Computed values

DFT (LDA) run on Zr2Ti3N5 [R-3m] finished: density of states within about 0.4 eV of the Fermi level = 0.382 states/eV per atom
DFT (LDA) run on ordered GaP0.5As0.5 [R3m], neutral Ga-on-P antisite defect (Ga_P) (site 2 of 2), 32-atom host supercell finished: net spin moment of the cell = 0.000 μB, largest spin moment on one atom = 0.000 μB
DFT (LDA) run on NbSn2S6 [P-3m1], Cl substituting for S (site 1 of 3), 1 in 24 (remark: doubtful: it includes the strain energy of another functional's geometry) finished: substitution energy = -0.3 eV
DFT-PBEsol run on Hf2NiCu [Amm2], (010) surface, 4.8 Å film finished: mean distance to the nearest neighbour = 2.549 Å, distance between the film's outermost nuclei = 3.495 Å, shortest distance between two atoms = 2.489 Å
DFT (r2SCAN) run on (100)-oriented TaVN2 surface [Imm2], 5.7 Å slab (remark: doubtful: it includes the strain energy of another functional's geometry) finished: surface energy = 3.4 J/m²
DFT (r2SCAN) run on (100)-oriented thallium gallium telluride surface [I4/mcm], 4.2 Å slab finished: mean distance to the nearest neighbour = 2.854 Å, distance between the film's outermost nuclei = 2.792 Å, shortest distance between two atoms = 2.658 Å
DFT-PBEsol run on (100)-oriented WGeSi surface [C2/m], 16.0 Å slab finished: surface energy = 2.3 J/m²
DFT-PBE run on (100)-oriented Ni3Fe surface [I4/mmm], 5.3 Å slab finished: density of states within about 0.2 eV of the Fermi level = 1.233 states/eV per atom, spin polarisation near the Fermi level = -73.94 %, largest spin moment on one atom = 3.035 μB
DFT-PBE run on Li2GeO3 [Cmc21], (100) surface, 9.7 Å film finished: surface energy = 0.5 J/m²
DFT-PBEsol run on In2GaAs3 [Cm] finished: volume = 26 Å³ per atom
RPBE run on AlNbN2Br2 [Pm] (remark: doubtful) finished: hole mass (harmonic mean over directions) = 0.525 m_e
DFT-PBEsol run on GaAlP2 [R3m], Hg substituting for Al (site 2 of 2), 1 in 8 (remark: doubtful: the moment doesn't fit the electron count, so bands are partly filled on this k-mesh) finished: net spin moment of the cell = 0.530 μB, largest spin moment on one atom = 0.057 μB
DFT-PBE run on HfTiSi4 [F222], neutral Si vacancy (14-fold site), 36-atom cell finished: density of states within about 0.4 eV of the Fermi level = 0.414 states/eV per atom
r2SCAN0 run on ordered Mg0.8Zn0.2O [R-3m], F-for-O substitution (F_O) (site 3 of 3), site fraction 1/20 (remark: doubtful) finished: net spin moment of the cell = 0.500 μB, largest spin moment on one atom = 0.049 μB
DFT (LDA) run on potassium antimonide [P63/mmc] (remark: doubtful: it includes the strain energy of another functional's geometry) finished: formation energy = -0.5 eV per atom; vs measured: formation enthalpy -45 kcal/mol (Na3Bi type, 298 K)
DFT-PBE run on (010)-oriented NbRu3Al2 surface [Cmmm], 6.4 Å slab finished: calculated band gap = 0.0 eV
PBE+D3(BJ) run on Mg3ZnSe4 [R-3m], (11-20) surface, 9.6 Å film (remark: doubtful: it includes the strain energy of another functional's geometry) finished: surface energy = 1.1 J/m²
DFT (r2SCAN) run on Ag [R-3m], Au substituting for Ag (site 1 of 2), 8.33% Au finished: density of states within about 0.4 eV of the Fermi level = 0.268 states/eV per atom
LAK run on In2GeSiO7 [Cm] (remark: doubtful: it includes the strain energy of another functional's geometry) finished: formation energy = -2.3 eV per atom
DFT-PBEsol run on (010)-oriented In4AlP4Sb surface [Cm], 4.2 Å slab finished: calculated smallest direct gap = 1.765 eV
DFT-PBEsol run on Mg3H2Cl4 [I4/mmm], neutral Mg vacancy (V_Mg) (4-fold site), 36-atom host supercell finished: mean outward shift of the defect site's first shell of neighbours = 0.430 Å, largest shift of a host atom = 0.430 Å
DFT-PBE run on C54 TiSi2 [Fddd], (100) surface, 4.8 Å film finished: density of states within about 0.2 eV of the Fermi level = 0.607 states/eV per atom
HSE06@PBE run on o-silicon diphosphide [Pbam] finished: calculated band gap = 1.8 eV; vs measured: optical gap 1.89 eV (300 K, optical absorption)
DFT-PBEsol run on NiFe, (101) film, thickness ~10 Å, Pt replacing the outermost Fe atoms finished: density of states within about 0.2 eV of the Fermi level = 0.858 states/eV per atom, spin polarisation near the Fermi level = -47.17 %, largest spin moment on one atom = 2.745 μB
DFT-PBEsol run on (001)-oriented C49 zirconium disilicide surface, 5.5 Å slab finished: density of states within about 0.2 eV of the Fermi level = 0.478 states/eV per atom
DFT-PBE run on BNbO4 [I41/amd], (110) surface, 4.4 Å film finished: electron affinity = 5.2 eV
DFT-PBE run on wurtzite AlAs [P63mc], (11-20) surface, 16.2 Å film finished: electron affinity = 3.8 eV; vs measured: AlAs (zincblende, F-43m): electron affinity 3.5 eV (298 K)
DFT-PBE run on 2H-copper scandium oxide [P63/mmc], neutral Cu vacancy (V_Cu), 32-atom host supercell finished: mean outward shift of the defect site's first shell of neighbours = 0.102 Å, largest shift of a host atom = 0.102 Å
DFT-PBE run on (11-20)-oriented MgScGaO4 surface [R3m], 4.9 Å slab (remark: doubtful: it includes the strain energy of another functional's geometry) finished: surface energy = 1.3 J/m²
HSE06@PBE run on magnesium sulfide [P63mc] finished: calculated smallest direct gap = 4.375 eV
DFT-PBE run on ordered W0.5Mo0.5Te2 [P-6m2], neutral Te-on-Mo antisite defect (Te_Mo), 24 atoms per supercell, pure elements as reference (remark: doubtful: it includes the strain energy of another functional's geometry) finished: formation energy = 3.9 eV
DFT (LDA) run on TaNbCP [P-6m2], (11-20) surface, 8.1 Å film (remark: doubtful: the cells may differ in a second way, such as a distortion that only some of them made, so their differences needn't come from the stated change) finished: density of states within about 0.2 eV of the Fermi level = 0.410 states/eV per atom